{"compound": "In2TeSe4", "space_group": "I4/m", "method": "HSE06", "theoretical minimum direct band gap [eV]": 2.21}
{"compound": "Ag3PSe4", "space_group": "Pmn2_1", "method": "HSE06", "theoretical minimum direct band gap [eV]": 1.31, "volumetric mass density [g/cm3]": 5.50, "decomposition energy (negative if stable) [meV atom⁻¹]": -21}
{"compound": "FeSbTe", "space_group": "P2_1/c", "method": "HSE06", "theoretical minimum direct band gap [eV]": 1.06}
{"compound": "diboron tetrafluoride", "space_group": "P2_1/c", "method": "HSE06", "theoretical minimum direct band gap [eV]": 6.78}
{"compound": "KTbCdTe3", "space_group": "Cmcm", "method": "HSE06", "remark": "4f levels left out", "theoretical minimum direct band gap [eV]": 2.20}
{"compound": "ordered Mg0.2Hg0.8Te", "space_group": "R3m", "method": "HSE06", "theoretical minimum direct band gap [eV]": 0.31}
{"compound": "Ag2HgSnTe4", "space_group": "I-4", "method": "HSEsol", "theoretical minimum direct band gap [eV]": 0.49, "volumetric mass density [g/cm3]": 6.63, "decomposition energy (negative if stable) [meV atom⁻¹]": -15}
{"compound": "NaZn(SO4)F", "space_group": "C2/c", "method": "HSE06", "theoretical minimum direct band gap [eV]": 6.75}
{"compound": "BaCa2Sb2", "space_group": "P-3m1", "method": "r²SCAN+rVV10", "theoretical minimum direct band gap [eV]": 1.79}
{"compound": "BaTe3O7", "space_group": "P2_1/c", "method": "HSE06", "theoretical minimum direct band gap [eV]": 4.45}
{"compound": "AgMgInSe3", "space_group": "Cm", "method": "HSE06", "theoretical minimum direct band gap [eV]": 1.25}
{"compound": "Ca5Si2N6", "space_group": "C2/m", "method": "HSE06", "theoretical minimum direct band gap [eV]": 3.76}
{"compound": "ordered Rb1.5Na0.5Te", "space_group": "Ibam", "method": "HSE06", "theoretical minimum direct band gap [eV]": 2.56, "volumetric mass density [g/cm3]": 3.30, "decomposition energy (negative if stable) [meV atom⁻¹]": 41}
{"compound": "Sr-åkermanite (strontium magnesium disilicate)", "space_group": "P-42_1m", "experimental value": "optical gap 7.29 eV (powder, 10 K, host exciton peak in synchrotron VUV excitation spectrum)", "method": "HSE06", "theoretical minimum direct band gap [eV]": 6.62, "theoretical band gap with SOC [eV]": 6.32}
{"compound": "wurtzite-stannite Cu2CdGeS4", "space_group": "Pmn21", "experimental value": "band gap 2.05 eV (orthorhombic wurtzite-like, quoted from earlier experiment)", "method": "HSE06", "theoretical minimum direct band gap [eV]": 1.68}
{"compound": "NdScO3", "space_group": "Pnma", "experimental value": "NdScO3 (Pnma): band gap 5.52 eV (film, ellipsometry), optical gap 5.52 eV (extrapolated as a direct edge, at an unstated temperature, by spectroscopic ellipsometry, on a film)", "method": "HSE06", "remark": "4f levels left out", "theoretical minimum direct band gap [eV]": 6.15, "theoretical band gap with SOC [eV]": 6.12}
{"compound": "KMgAsO4", "space_group": "Pna2_1", "method": "r2SCAN", "theoretical minimum direct band gap [eV]": 4.33}
{"compound": "AgInS2", "space_group": "P-4m2", "experimental value": "AgInS2 (I-42d): band gap 1.87 eV (300 K)", "method": "r²SCAN+rVV10", "theoretical minimum direct band gap [eV]": 0.62}
{"compound": "Li2CaSiO4", "space_group": "I-42m", "method": "r2SCAN", "theoretical minimum direct band gap [eV]": 6.73}
{"compound": "distorted perovskite strontium hafnium sulfide", "method": "HSE06", "theoretical minimum direct band gap [eV]": 2.31, "theoretical band gap with SOC [eV]": 2.21}
{"compound": "La3YO6", "space_group": "R-3", "method": "HSE06", "theoretical minimum direct band gap [eV]": 5.40, "theoretical band gap with SOC [eV]": 5.37, "volumetric mass density [g/cm3]": 5.75, "decomposition energy (negative if stable) [meV atom⁻¹]": 1}
{"compound": "Sr2TeF2", "space_group": "I4/mmm", "method": "HSE06", "theoretical minimum direct band gap [eV]": 3.47, "theoretical band gap with SOC [eV]": 3.07, "volumetric mass density [g/cm3]": 4.94, "decomposition energy (negative if stable) [meV atom⁻¹]": 27}
{"compound": "ilmenite-type ZnMnO3", "method": "HSE06", "theoretical minimum direct band gap [eV]": 3.41}
{"compound": "Ag2HgGeTe3S", "space_group": "Cm", "method": "HSE06", "theoretical minimum direct band gap [eV]": 0.73, "volumetric mass density [g/cm3]": 6.21, "decomposition energy (negative if stable) [meV atom⁻¹]": 34}
{"compound": "SrZnH4", "space_group": "I41/a", "method": "HSE06", "theoretical minimum direct band gap [eV]": 4.19}
{"compound": "MgGaAlSe4", "space_group": "I-4", "method": "HSE06", "theoretical minimum direct band gap [eV]": 3.27}
{"compound": "Ag2GeS3", "space_group": "Cc", "experimental value": "Ag2GeS3 (Cmc21): smallest direct gap 2.13 eV (powder, UV-vis diffuse reflectance), optical gap 2.04 eV (extrapolated as for an indirect gap, at an unstated temperature, by diffuse reflectance, on a polycrystalline sample)", "method": "HSE06", "theoretical minimum direct band gap [eV]": 1.55, "theoretical band gap with SOC [eV]": 1.54}
{"compound": "NaGdPd2F8", "space_group": "I422", "method": "HSE06", "theoretical minimum direct band gap [eV]": 3.36}
{"compound": "ordered GeTe0.75S0.25", "space_group": "P2/c", "method": "r2SCAN", "theoretical minimum direct band gap [eV]": 0.60}
{"compound": "Ag2In2SeS3", "space_group": "C2", "method": "HSE06", "theoretical minimum direct band gap [eV]": 1.38, "volumetric mass density [g/cm3]": 5.03, "decomposition energy (negative if stable) [meV atom⁻¹]": 3}
{"compound": "BaMg2P2", "space_group": "P-3m1", "method": "HSE06", "theoretical minimum direct band gap [eV]": 2.49}
{"compound": "Li4SnSe4", "space_group": "Pmn21", "system": "no spin", "experimental value": "Li4SnSe4 (orthorhombic, Pnma): density 3.791 g/cm³ (single crystal, calculated from X-ray cell)", "method": "r²SCANh", "theoretical minimum direct band gap [eV]": 2.88, "volumetric mass density [g/cm3]": 3.80}